Simulation summary

r2SCAN predicts that ordered In$_{0.5}$Al$_{0.5}$N in P4/mmm, tetragonal has an elastic constant C$_{33}$ of 347.9 GPa and an elastic constant C$_{44}$ of 190.6 GPa.

PBE predicts that h-scandium nitride in P6$_3$/mmc, hexagonal (relaxed from P63/mmc) has an elastic constant C$_{33}$ of 345.1 GPa, an elastic constant C$_{44}$ of 130.2 GPa, a Poisson's ratio from the Hill-averaged bulk and shear moduli of 0.310, a longitudinal sound velocity v$_l$ (polycrystalline) of 8.394 km/s, a S-wave velocity of the polycrystalline material of 4.402 km/s and a Θ$_D$ (elastic) of 614.3 K. Experiment gives ScN (Fm-3m) a Debye temperature of 721 K.

PBE predicts that BiSc$_2$InN$_4$ in P4/mmm, tetragonal has an elastic constant C$_{33}$ of 266.7 GPa and an elastic constant C$_{44}$ of 85.90 GPa.

PBE predicts that Pb$_2$MgSe$_3$ in P$\bar{3}$m1, trigonal has an elastic constant C$_{33}$ of 82.29 GPa, an elastic constant C$_{44}$ of 34.94 GPa, a Poisson's ratio from the Hill-averaged bulk and shear moduli of 0.281, a longitudinal sound velocity v$_l$ (polycrystalline) of 3.518 km/s, a S-wave velocity of the polycrystalline material of 1.940 km/s and a Θ$_D$ (elastic) of 214.7 K.

rev-vdW-DF2 gives dihafnium silicide in R$\bar{3}$m, rhombohedral (using the Ti$_2$Si cell parameters) an elastic constant C$_{33}$ of 239.6 GPa and an elastic constant C$_{44}$ of 137.4 GPa.

PBE gives Sr$_2$Hg$_4$CdAl in R$\bar{3}$m, rhombohedral an elastic constant C$_{33}$ of 38.58 GPa and an elastic constant C$_{44}$ of 5.20 GPa.

r²SCAN+rVV10 gives boron arsenide in P$\bar{6}$m2, hexagonal an elastic constant C$_{33}$ of 23.45 GPa, an elastic constant C$_{44}$ of 4.96 GPa and a Poisson's ratio from the Hill-averaged bulk and shear moduli of 0.235. As measured, BAs (cubic, F-43m) has a Poisson's ratio of 0.22.

PBEsol predicts that MgHgTe2 in P3m1 has an elastic constant C$_{33}$ of 63.81 GPa, an elastic constant C$_{44}$ of 9.80 GPa, a Poisson's ratio from the Hill-averaged bulk and shear moduli of 0.358, a longitudinal sound velocity v$_l$ (polycrystalline) of 3.060 km/s, a S-wave velocity of the polycrystalline material of 1.438 km/s and a Θ$_D$ (elastic) of 148.8 K.

RPBE predicts that rutile tin dioxide in P4$_2$/mnm, tetragonal has an elastic constant C$_{33}$ of 365.7 GPa, an elastic constant C$_{44}$ of 83.32 GPa and a Poisson's ratio from the Hill-averaged bulk and shear moduli of 0.279. As measured, SnO2 (P42/mnm) has a C33 of 449.6 GPa (single crystal), a C44 of 103 GPa (single crystal, ultrasonic pulse superposition) and a Poisson's ratio of 0.294 (rutile, 298 K, Hill average from single-crystal constants, ultrasonic pulse).

PBE predicts that MgSiN2 in P3m1 has an elastic constant C$_{33}$ of 313.6 GPa, an elastic constant C$_{44}$ of 59.81 GPa, a Poisson's ratio from the Hill-averaged bulk and shear moduli of 0.268, a longitudinal sound velocity v$_l$ (polycrystalline) of 9.282 km/s, a S-wave velocity of the polycrystalline material of 5.223 km/s and a Θ$_D$ (elastic) of 775.9 K. As measured, MgSiN2 (Pna21) has a Poisson's ratio of 0.246 (powder), a longitudinal speed of sound of 10.33 km/s (polycrystal), a transverse speed of sound of 5.99 km/s (polycrystal) and a Debye temperature of 900 K (polycrystal, from elastic constants).

PBEsol predicts that indium phosphide in R$\bar{3}$m, rhombohedral has an elastic constant C$_{33}$ of 141.4 GPa, an elastic constant C$_{44}$ of 25.97 GPa, a Poisson's ratio from the Hill-averaged bulk and shear moduli of 0.277, an empirical Vickers hardness estimate of 4.741 GPa, a longitudinal sound velocity v$_l$ (polycrystalline) of 4.664 km/s and a S-wave velocity of the polycrystalline material of 2.589 km/s. As measured, InP (F-43m) has a Poisson's ratio of 0.292 (isotropic average of measured elastic constants), a nanoindentation hardness of 6.41 GPa and a longitudinal speed of sound of 5.16 km/s. As measured, InP (zincblende, F-43m) has a transverse speed of sound of 3.103 km/s (300 K, one of two shear modes).

LDA predicts that ordered CdSe$_{0.5}$Te$_{0.5}$ in P$\bar{4}$m2, tetragonal has an elastic constant C$_{33}$ of 64.60 GPa and an elastic constant C$_{44}$ of 19.69 GPa.

PBE predicts that SrGaAl2Si in P-3m1 has an elastic constant C$_{33}$ of 86.08 GPa, an elastic constant C$_{44}$ of 32.27 GPa, a Poisson's ratio from the Hill-averaged bulk and shear moduli of 0.286, a longitudinal sound velocity v$_l$ (polycrystalline) of 5.031 km/s, a S-wave velocity of the polycrystalline material of 2.755 km/s and a Θ$_D$ (elastic) of 319.1 K.

r2SCAN predicts that Ba2SnZrO6 in P4/mmm has an elastic constant C$_{33}$ of 309.0 GPa and an elastic constant C$_{44}$ of 96.47 GPa.

PBEsol predicts that Li7TaO6 in R3 has an elastic constant C$_{33}$ of 182.7 GPa, an elastic constant C$_{44}$ of 77.81 GPa, a Poisson's ratio from the Hill-averaged bulk and shear moduli of 0.247, a longitudinal sound velocity v$_l$ (polycrystalline) of 6.521 km/s, a S-wave velocity of the polycrystalline material of 3.781 km/s and a Θ$_D$ (elastic) of 597.2 K.

PBE gives ordered KBr$_{0.5}$I$_{0.5}$ in P4/mmm, tetragonal an elastic constant C$_{33}$ of 34.40 GPa and an elastic constant C$_{44}$ of 1.59 GPa.

PBEsol gives ordered Mg$_{0.5}$Cd$_{0.5}$Te in I$\bar{4}$2d, tetragonal an elastic constant C$_{33}$ of 49.55 GPa and an elastic constant C$_{44}$ of 17.62 GPa.

LDA predicts that ReSTe in P6$_3$mc, hexagonal has an elastic constant C$_{33}$ of 81.90 GPa and an elastic constant C$_{44}$ of 24.82 GPa.

PBE gives TaSi$_3$C$_4$ in P3m1, trigonal an elastic constant C$_{33}$ of 476.6 GPa and an elastic constant C$_{44}$ of 70.60 GPa.

PBEsol+D3(BJ) predicts that wurtzite gallium nitride in P6$_3$mc, hexagonal has an elastic constant C$_{33}$ of 372.6 GPa, an elastic constant C$_{44}$ of 84.69 GPa, a Poisson's ratio from the Hill-averaged bulk and shear moduli of 0.268, an empirical Vickers hardness estimate of 15.24 GPa, a longitudinal sound velocity v$_l$ (polycrystalline) of 7.199 km/s and a S-wave velocity of the polycrystalline material of 4.053 km/s. In experiments on it, the C33 is 398 GPa (wurtzite, single crystal, bulk), the C44 is 105 GPa (wurtzite, single crystal, bulk), the Poisson's ratio is 0.18 (single crystal, 298 K), the Vickers hardness is 15.1 GPa, the longitudinal speed of sound is 7.8 km/s (from the single-crystal elastic constants) and the transverse speed of sound is 4.44 km/s (from the single-crystal elastic constants).

PBE gives bismuth oxyselenide in I4/mmm, tetragonal an elastic constant C$_{33}$ of 113.9 GPa and an elastic constant C$_{44}$ of 9.45 GPa.

r2SCAN predicts that MgZn$_2$S$_3$ in P3m1, trigonal has an elastic constant C$_{33}$ of 130.2 GPa and an elastic constant C$_{44}$ of 23.53 GPa.

PBE gives wurtzite zinc sulfide in P6$_3$mc, hexagonal an elastic constant C$_{33}$ of 131.3 GPa, an elastic constant C$_{44}$ of 27.47 GPa, a Poisson's ratio from the Hill-averaged bulk and shear moduli of 0.293, a longitudinal sound velocity v$_l$ (polycrystalline) of 5.263 km/s, a S-wave velocity of the polycrystalline material of 2.846 km/s and a Θ$_D$ (elastic) of 347.6 K. As measured, ZnS (P63mc) has a C33 of 138 GPa (single crystal, ultrasonic), a C44 of 29 GPa (single crystal, ultrasonic) and a Poisson's ratio of 0.31 (single crystal). As measured, ZnS (cubic, F-43m) has a Debye temperature of 315 K (300 K). As measured, ZnS (phase not stated) has a longitudinal speed of sound of 5.47 km/s. As measured, ZnS (sphalerite, F-43m) has a transverse speed of sound of 2.56 km/s (mean value for mineral).

PBEsol predicts that ZrNbB4 in P6/mmm has an elastic constant C$_{33}$ of 472.1 GPa, an elastic constant C$_{44}$ of 260.2 GPa, a Poisson's ratio from the Hill-averaged bulk and shear moduli of 0.167, a longitudinal sound velocity v$_l$ (polycrystalline) of 9.464 km/s, a S-wave velocity of the polycrystalline material of 5.985 km/s and a Θ$_D$ (elastic) of 923.9 K.